PBE run on CN5V5Zr (P3m1, trigonal), constrained to the ZrNb5CN5 lattice finished: density of states within about 0.4 eV of the Fermi energy = 0.595 states/eV per atom
LAK run on GePd4Si (Pmn2_1, orthorhombic) finished: density of states within about 0.4 eV of the Fermi energy = 0.183 states/eV per atom
LDA run on GaIn2S2Te2 (Pm, monoclinic) finished: density of states within about 0.4 eV of the Fermi energy = 0.278 states/eV per atom
r2SCAN+rVV10 run on Al8La2Ni (P4/mmm, tetragonal) finished: density of states within about 0.4 eV of the Fermi energy = 0.354 states/eV per atom
PBE+D3(BJ) run on Br2Fe2O5Sr3 (I4/mmm, tetragonal), +1.5% (001) biaxial strain, out-of-plane dimension fixed (remark: not the ground state) finished: density of states within about 0.4 eV of the Fermi energy = 0.329 states/eV per atom, spin polarization ratio near the Fermi energy = -23.69 %, largest local magnetic moment (spin contribution) = 3.074 μ_B, energy relative to the unstrained structure = 4.536 meV/atom, average in-plane normal stress (+ tensile, − compressive) = 2.828 GPa; vs experimental value: unstrained Br2Fe2O5Sr3 (I4/mmm): ordered moment 4.08 μB (for Fe, 4 K, neutron powder diffraction)
LDA run on MnFePtNi (Pmm2) finished: density of states within about 0.4 eV of the Fermi energy = 1.073 states/eV per atom, largest local magnetic moment (spin contribution) = 3.322 μ_B
PBEsol run on Al4Co15 (P4/mmm, tetragonal) finished: density of states within about 0.4 eV of the Fermi energy = 1.468 states/eV per atom, spin polarization ratio near the Fermi energy = -66.27 %, largest local magnetic moment (spin contribution) = 1.791 μ_B
PBEsol run on GePd2Pt2Si (Cm, monoclinic) finished: density of states within about 0.4 eV of the Fermi energy = 0.323 states/eV per atom
LDA run on SnZnO2 (P4mm), at 0.5 GPa finished: density of states within about 0.4 eV of the Fermi energy = 0.123 states/eV per atom
LDA run on CHfN2Zr2 (C2/c, monoclinic) finished: density of states within about 0.4 eV of the Fermi energy = 0.273 states/eV per atom
PBEsol run on Y3MnB7 (Cmcm) finished: density of states within about 0.4 eV of the Fermi energy = 0.316 states/eV per atom, spin polarization ratio near the Fermi energy = -13.74 %, largest local magnetic moment (spin contribution) = 0.271 μ_B
PBEsol run on C4Ta3W (C2/c, monoclinic), +1.6% uniaxial deformation along [100], cell otherwise fixed finished: density of states within about 0.4 eV of the Fermi energy = 0.326 states/eV per atom
LDA run on CuHgS2 (P-6m2, hexagonal) finished: density of states within about 0.4 eV of the Fermi energy = 0.285 states/eV per atom
PBE run on Nb2SSe3 (P-6m2, hexagonal) (remark: doubtful) finished: density of states within about 0.4 eV of the Fermi energy = 0.718 states/eV per atom
PBE run on MgPdTe4 (P21/c), -0.5% biaxial strain in the (010) plane finished: density of states within about 0.4 eV of the Fermi energy = 0.460 states/eV per atom, energy relative to the unstrained structure = 0.283 meV/atom, average in-plane normal stress (+ tensile, − compressive) = -0.366 GPa
PBEsol run on CoRh (P6_3/mmc, hexagonal) finished: density of states within about 0.4 eV of the Fermi energy = 1.350 states/eV per atom, spin polarization ratio near the Fermi energy = -19.89 %, largest local magnetic moment (spin contribution) = 1.803 μ_B
LAK run on PRe3 (I-42m, tetragonal) finished: density of states within about 0.4 eV of the Fermi energy = 0.537 states/eV per atom
PBE+D3(BJ)+U run on EuSr (Cmmm, orthorhombic), +1.5% [010]/[001] shear strain finished: density of states within about 0.4 eV of the Fermi energy = 1.078 states/eV per atom, largest local magnetic moment (spin contribution) = 6.837 μ_B
rev-vdW-DF2 run on Ru2S7Sr3 (C2/m, monoclinic), pressure: 1 GPa (remark: doubtful) finished: density of states within about 0.4 eV of the Fermi energy = 0.502 states/eV per atom
PBEsol run on SnTe2 (Fd-3m) finished: density of states within about 0.4 eV of the Fermi energy = 0.679 states/eV per atom
RPBE run on Cu2MgO3 (P3m1, trigonal) (remark: doubtful) finished: density of states within about 0.4 eV of the Fermi energy = 0.856 states/eV per atom
vdW-DF-cx run on CoNiSi4 (R-3m, rhombohedral), ε_[0001] = -0.8%, uniaxial finished: density of states within about 0.4 eV of the Fermi energy = 0.216 states/eV per atom
LDA run on Co9Fe2Pt (P4/mmm, tetragonal) (remark: doubtful) finished: density of states within about 0.4 eV of the Fermi energy = 1.491 states/eV per atom, spin polarization ratio near the Fermi energy = -13.46 %, largest local magnetic moment (spin contribution) = 2.098 μ_B
PBE+D3(BJ) run on Mo3Se5TaTe3 (Pm, monoclinic) (remark: doubtful: the average over energy may be far from the value at the Fermi level itself, and can even change the other way) finished: density of states within about 0.4 eV of the Fermi energy = 0.313 states/eV per atom